Simulation summary

According to PET-OMat-S (machine-learned potential), CoPd<sub>2</sub>GeSb<sub>7</sub> (space group P1) has a highest zone-centre vibration of the computed cell of 247.6 cm⁻¹.
At the r²SCAN-L level, IrGe (space group Pnma) shows a density of states within about 0.4 eV of the Fermi level of 0.503 states/eV per atom.
At the SevenNet-0 (machine-learned potential) level, neutral V<sub>Co</sub> in FeCo<sub>2</sub>PtNi<sub>4</sub> (space group Pmmm) (32-atom cell, μ<sub>i</sub> = μ<sub>i</sub>(pure element)) shows a defect formation energy of 0.93 eV.
According to PET-OMAD-S (machine-learned potential), As<sub>Si</sub> (site 2 of 3) in VNi<sub>2</sub>Si<sub>3</sub> (space group R3m) (1 in every 12 substituted) has a substitution energy of 0.93 eV.
At the rev-vdW-DF2 level, neutral V<sub>S</sub> (site 3 of 3) in NbPtS<sub>3</sub>Se (space group Pm) (supercell of 24 atoms) shows a density of states within about 0.4 eV of the Fermi level of 0.299 states/eV per atom.
According to PET-OMAD-S (machine-learned potential), Sr<sub>8</sub>Te<sub>5</sub>Se (space group C2/m) has a bulk modulus of 27 GPa.
According to HSE, Ba<sub>2</sub>CaB<sub>2</sub>S<sub>6</sub> (space group C2/m) has an energy of formation of -1.52 eV per atom.
At the r²SCAN+SOC level, a Rh<sub>4</sub>PtGa<sub>5</sub>(110) slab (space group P4/mmm) (6.2 Å slab) shows a density of states within about 0.2 eV of the Fermi level of 0.494 states/eV per atom.
At the DD-RSH-CAM level, Mg<sub>Zr</sub> in monoclinic ZrO<sub>2</sub> (1 in every 8 substituted) (remark: doubtful) shows a theoretical widest gap near the Fermi level of 3.679 eV. Measurements on undoped ZrO2 (P21/c) find a band gap of 5.5 eV.
At the r²SCAN level, the (001) surface of Nb (space group Cccm) (21.6 Å film) shows a mean distance to the nearest neighbour of 2.776 Å, a distance between the film's outermost nuclei of 19.06 Å and a shortest distance between two atoms of 2.711 Å.
At the r²SCAN+SOC level, Hg<sub>Ga</sub> in Sc<sub>2</sub>Ag<sub>3</sub>Ga<sub>2</sub> (space group C2/m) (1 in every 8 substituted) shows a density of states within about 0.4 eV of the Fermi level of 0.537 states/eV per atom.
According to r²SCAN+D3(BJ), HgPF<sub>6</sub>Br (space group P1) has a volume of 15.6 Å³ per atom.
At the r²SCAN+rVV10 level, Ca<sub>2</sub>MnI<sub>6</sub> (space group P-31m) shows a largest spin moment on one atom of 4.656 μB.
According to r²SCAN, neutral C<sub>i</sub> in Rh<sub>3</sub>IrGe<sub>4</sub> (space group Pm) (supercell of 32 atoms) has a largest shift of a host atom of 0.407 Å.
According to GGA-PBEsol, neutral V<sub>Si</sub> in YSiO (space group R-3m) (supercell of 24 atoms) (remark: doubtful) has a net spin moment of the cell of 0.179 μB and a largest spin moment on one atom of 0.013 μB.
According to r²SCAN, NbW<sub>2</sub>Al (space group Immm) has an elastic Debye temperature of 272.6 K.
At the r²SCAN level, FeMn<sub>3</sub>Co<sub>2</sub>Pt<sub>4</sub> (space group Amm2) (remark: not the ground state) shows a net moment of 1.97 μB per atom.
According to DFT-LDA, AgCuAl<sub>4</sub> (space group P3m1) has a density of states within about 0.4 eV of the Fermi level of 0.320 states/eV per atom.
At the GGA-PBEsol level, neutral V<sub>Te</sub> (next to 4 Zn) in MgZn<sub>3</sub>SeTe<sub>3</sub> (space group Cm) (supercell of 32 atoms) shows a mean outward shift of the defect site's first shell of neighbours of -0.263 Å and a largest shift of a host atom of 0.916 Å.
At the GGA-PBEsol level, SnGeC<sub>2</sub> (space group Amm2) (remark: doubtful: it relaxed to a cell whose proportions differ from the given one's by over 8%) shows an energy of mixing from GeC and SnC in the Cmmm structure of 40.52 meV/atom.
At the GGA-PBEsol level, ScCu<sub>4</sub>In (space group F-43m) (remark: doubtful) shows a density of states within about 0.4 eV of the Fermi level of 0.222 states/eV per atom.
According to mBEEF, Mo<sub>Fe</sub> in Heusler FeCo<sub>2</sub>Ge (space group Fm-3m) (1 in every 8 substituted) has a density of states within about 0.4 eV of the Fermi level of 0.282 states/eV per atom, a spin polarisation near the Fermi level of 9.30 %, a net spin moment of the cell of 46 μB and a largest spin moment on one atom of 3.099 μB.
At the r²SCAN+SOC level, vanadium substituting for Ta in TaNb<sub>3</sub>W<sub>3</sub>Mo (space group R3m) (1 in every 4 substituted) shows a substitution energy of 0.18 eV.
According to HSE, neutral V<sub>Eu</sub> in EuHgSnS<sub>4</sub> (space group Ama2) (supercell of 28 atoms) has a density of states within about 0.4 eV of the Fermi level of 0.186 states/eV per atom, a spin polarisation near the Fermi level of 82.40 %, a net spin moment of the cell of 19 μB and a largest spin moment on one atom of 6.616 μB.